formula, symmetry, system, method, V/N [Å³/atom], experimental value
B2 CoAl, Pm-3m, +2% biaxial strain in the (111) plane, MS2, 11.7, -
Li4GaBr5, I4/m, -, HSE06, 23.2, -
Cs3NbSe3Te, R3m, -, MACE-MPA-0 (machine-learned potential), 43.7, -
Lu2BiSbO8, C2, -, r²SCAN+rVV10, 12.2, -
Sc2In2AlN5, R-3m, at 1.5 GPa, SOGGA, 11.0, -
YSc3Al4Ge4, Cm, -, PBEsol, 18.2, -
ZrVAg, P4/nmm, at 7.5 gigapascals, PET-OMat-S (machine-learned potential), 17.0, -
LaPtCu4, F-43m, -, PBEsol, 14.9, -
LaCo3Pd2, Cmmm, [010] axis strained uniaxially by -3%, MACE-MPA-0 (machine-learned potential), 16.5, -
ordered In0.75Ga0.25P0.75As0.25, Amm2, +3% equibiaxial strain in (001), HSE06, 25.7, -
α-MoCl3, -, -, rVV10, 22.7, volume = 22.22 Å³/atom (diffraction)
Ga4Al2N4SbP, Cm, -, N12, 14.1, -
CuBiZrS4, Imma, at 0.5 gigapascals, r2SCAN, 22.2, -
CoIr3Sb4Se4, R3, -, SevenNet-0 (machine-learned potential), 20.0, -
Mo3Al5, Fmm2, -, HSE06, 15.3, -
SrAgGe3, I4mm, -, HSE06, 22.1, -
WNi3Mg2, P4/mmm, -, MS-B86bl, 13.5, -
Y2Rh2In, Immm, -, PET-OMat-S (machine-learned potential), 21.6, -
La2Ni3Si, P-6m2, -, SevenNet-l3i5 (machine-learned potential), 19.6, -
SiS, Cmc21, +1% biaxial strain in the (010) plane, HSE06+D3(BJ), 21.6, -
zinc-blende GaN, -, -, LDA, 11.5, GaN (P63mc): volume = 11.52 Å³/atom (diffraction)
Sc2ZnSnO6, R3, +1% uniaxial strain along [0001], PBEsol, 11.6, -
MnPtAg, I4mm, -, HSE06, 16.3, -
BaCuIn5, P4/mmm, -, r2SCAN, 26.4, -